Simulation summary

Q: What does PBE0, of the electrons alone, at long wavelengths give for CsReO4 [I4_1/a, tetragonal]?
A: The birefringence δ is 0.004 and the RI is 1.552.

Q: What does Boltzmann transport with scattering in proportion to the density of states (r²SCAN's bands fitted to HSE06's, with spin-orbit coupling) give for LuAgMgTe3 [P6_3mc, hexagonal] (temperature: 600, bands: hse06, doping: 19)?
A: The thermopower at n = 10¹⁹ cm⁻³ and T = 600 K with a scattering rate proportional to the density of states is -465 μV K⁻¹ and the p-type Seebeck coefficient S (10¹⁹ cm⁻³, 600 K, DOS-proportional scattering) is 302 μV K⁻¹.

Task: estimate the HSE result for LaNiSb [F-43m, cubic].
Answer: calculated minimum direct band gap 1.45 eV

Task: estimate the r²SCAN+rVV10 result for Cu2ZnGaSi2P3S3 [P31].
Answer: bulk modulus 95 GPa

Q: What does r²SCAN+U+rVV10 give for TaVO5 [Pnma, orthorhombic]?
A: The bulk modulus is 118 GPa.

Q: What does r²SCAN give for ordered Hf0.5Ti0.5SnO3 [R-3, rhombohedral]?
A: The calculated VBM–CBM gap is 1.7 eV.

Task: estimate the r²SCAN+rVV10 result for TlAgBi2SnSe3S2 [R3m, rhombohedral].
Answer: magnetic moment per atom 0.0 μB/atom

Q: What does r²SCAN give for Ge5Si [Pbam, orthorhombic]?
A: The bulk modulus is 72 GPa.

Q: What does r²SCAN+rVV10 give for Be3Al9C3N7 [R3m, rhombohedral] (temperature: 300)?
A: The max. principal κL (300 K, BTE, r2SCAN) is 65.32 W/(m·K), the average LTC at 300 K excluding isotope scattering, from r2SCAN Boltzmann transport calculations is 57.15 W/(m·K), the 4ph scattering rate Γ_4ph normalised by the total rate for heat-carrying modes at 300 K (BTE with r2SCAN force constants) is 4.1 %, the phonon MFP at 50% of cumulative κL at 300 K from the Boltzmann transport equation with r2SCAN is 85.0 nm, the κ_lat along the a axis at 300 K from the phonon Boltzmann equation in r2SCAN is 65.32 W/(m·K) and the κph(300 K) parallel to b from the Peierls–Boltzmann equation at the r²SCAN level is 65.32 W/(m·K).

Task: estimate the r²SCAN result for Ag2Hg2GaAsSe6 [Cm, monoclinic].
Answer: magnetic moment per atom 0.0 μB/atom

Q: What does r²SCAN+rVV10 give for α-GeTe [R3m]?
A: The mass per unit volume is 6.12 g cm⁻³ and the cohesive energy per atom is 3.33 eV/atom.
Measurements on it find a density of 6.2 g/cm³ (rhombohedral, low-temperature, experimental density) and a cohesive energy of 589 kJ/mol (heats of formation).

Q: What does r²SCAN+U give for CuBe4O4F [P-3m1] (temperature: 300, grain: 20)?
A: The κph ∥ c (300 K, BTE, r2SCAN with Hubbard U) is 40.84 W/(m·K).

Task: estimate the r²SCAN result for Ti2MoCu [P4/nmm, tetragonal] (remark: the magnetic order is undecided).
Answer: magnetic moment per atom 0.1 μB/atom

Task: estimate the AMSET without the carriers' screening of phonons (r²SCAN's bands fitted to HSE06's, with spin-orbit coupling) result for AuAlSiTe4 [I-4, tetragonal] (temperature: 600, bands: hse06, carriers: holes, doping: 19).
Answer: thermoelectric power from AMSET for 10¹⁹ holes/cm³ at 600 K 286 μV K⁻¹, AMSET power factor S²σ at optimal hole doping at 600 K 14.6 μW/(cm K²), maximum p-type power factor along the best axis at 600 K from AMSET 15.4 μW/(cm K²), p-type power factor anisotropy at 600 K (AMSET, best-axis peak over worst-axis value at the same doping) 1.2 and p-type zT_max at 600 K for an assumed κ_lat 0.52

Q: What does r²SCAN give for SrYAlTiO6 [R3, rhombohedral]?
A: The atomic volume is 11 Å³ per atom.

Q: What does r²SCAN give for MgSc6O3N4 [R3, rhombohedral]?
A: The mass per unit volume is 4.28 g cm⁻³, the cohesive energy per atom is 6.42 eV/atom and the D(EF) is 0.196 per eV per atom.

Task: estimate the HSE result for HgGa2GeP4 [Pmn2_1, orthorhombic].
Answer: atomic volume 21 Å³ per atom

Task: estimate the anisotropic Eliashberg theory in r²SCAN result for Ta3B8 [Fmmm].
Answer: superconducting transition temperature from anisotropic Eliashberg theory with the r2SCAN functional 0.0 K

Q: What does AMSET without the carriers' screening of phonons (r²SCAN's bands fitted to HSE06's, with spin-orbit coupling) give for In4Se3 [Pnnm, orthorhombic] (temperature: 600, bands: hse06, carriers: electrons, doping: 19)?
A: The thermoelectric power from AMSET for 10¹⁹ electrons/cm³ at 600 K is -190 μV K⁻¹, the n-type PF_max at 600 K calculated with AMSET is 7.1 μW/(cm K²), the maximum n-type power factor along the best axis at 600 K (AMSET) is 10.3 μW/(cm K²), the ratio of the maximum n-type power factor along the best axis to the worst-axis power factor at the same carrier concentration (AMSET, 600 K) is 1.8 and the maximum figure of merit zT under electron doping at 600 K using an assumed lattice thermal conductivity is 0.27.

Task: estimate the r²SCAN result for FeCo2Si6 [P-3m1].
Answer: magnetic moment per atom 0.0 μB/atom

Task: estimate the phonons alone in r²SCAN, at 300 K result for CaRhH3 [Pm-3m] (spin-orbit: if heavy).
Answer: resistivity due to phonon scattering at 300 K, calculated with the r2SCAN functional and any correction for spin-orbit interaction 1.93 μΩ cm and electron λ_mfp (300 K, r2SCAN, any SOC correction applied) 69.0 nm

Task: estimate the r²SCAN result for CuBe4Al [F-43m] (spin-orbit: if heavy).
Answer: minimum over directions of the phonon-limited resistivity ρ at 300 K (r2SCAN, with SOC correction if any) 8.31 μΩ cm, resistivity anisotropy ρ_max/ρ_min (r2SCAN, with any spin-orbit correction) 1.00, Ziman resistivity ρe-ph at T = 77 K (r²SCAN plus SOC correction, if any) 0.51 μΩ cm, relative temperature coefficient of the electron-phonon resistivity, d(ln ρ)/dT, at 300 K 0.504 % per K, electron Drude lifetime τD at T = 300 K from r2SCAN, with spin–orbit correction if any 27.2 fs and ωp (r2SCAN + SOC correction, if any) 4.66 eV

Q: What does r²SCAN give for BaTiO(BO3)F [P63]?
A: The shear modulus of elasticity is 35 GPa and the elastic modulus (E) is 90 GPa.

Task: estimate the r²SCAN result for ZnBeSiO4(02-21) surface [R-3, rhombohedral].
Answer: E_surf 1.2 J/m²

Task: estimate the r²SCAN, quasi-harmonic to first order result for B2 NiAl [Pm-3m].
Answer: r²SCAN orientation-averaged coefficient of linear thermal expansion at 300 K 11.4 10⁻⁶/K, mean linear CTE (300–1000 K, r2SCAN) 12.4 10⁻⁶/K, thermodynamic Gruneisen parameter γth at T = 300 K from the r2SCAN meta-GGA 1.86 and r2SCAN thermal pressure coefficient at 300 K 5.87 MPa/K
In the lab, it shows a linear thermal expansion coefficient of 13.5 10⁻⁶/K (polycrystal, 293 to 473 K, push-rod dilatometry).

Task: estimate the r²SCAN result for Ti5Si3 [I4/mcm].
Answer: mass per unit volume 4.37 g cm⁻³, cohesive energy per atom 5.43 eV/atom and D(EF) 0.682 per eV per atom
Experiment gives Ti5Si3 (hexagonal, P63/mcm) a density of 4.31 g/cm³ (printed as specific gravity).

Task: estimate the r²SCAN result for Sc8C3S5 [R-3m, rhombohedral] (spin-orbit: if heavy).
Answer: minimum over directions of the phonon-limited resistivity ρ at 300 K (r2SCAN, with SOC correction if any) 22.47 μΩ cm, resistivity anisotropy ρ_max/ρ_min (r2SCAN, with any spin-orbit correction) 1.01, Ziman resistivity ρe-ph at T = 77 K (r²SCAN plus SOC correction, if any) 1.61 μΩ cm, relative temperature coefficient of the electron-phonon resistivity, d(ln ρ)/dT, at 300 K 0.442 % per K, electron Drude lifetime τD at T = 300 K from r2SCAN, with spin–orbit correction if any 16.6 fs and ωp (r2SCAN + SOC correction, if any) 3.61 eV

Task: estimate the r²SCAN result for Ti2FeNiAs2 [I-42d].
Answer: magnetic moment per atom 0.0 μB/atom

Q: What does r²SCAN give for PbCuOTe [P4/nmm]?
A: The polarization-dependent reflectance difference (555 nm) is 7 points.

Task: estimate the r²SCAN+rVV10 result for chalcopyrite ZnSnAs2 (no spin).
Answer: heat of formation -0.2 eV/atom
When ZnSnAs2 (I-42d) is measured, the formation enthalpy is -58.6 kJ/mol.

Q: What does r²SCAN give for BaSbO3 [I4/m]?
A: The magnetic moment per atom is 0.0 μB/atom.

Task: estimate the r²SCAN+rVV10 result for the (230) surface of Ag2CuAsSe2S2 [Pmn21].
Answer: E_surf 0.4 J/m²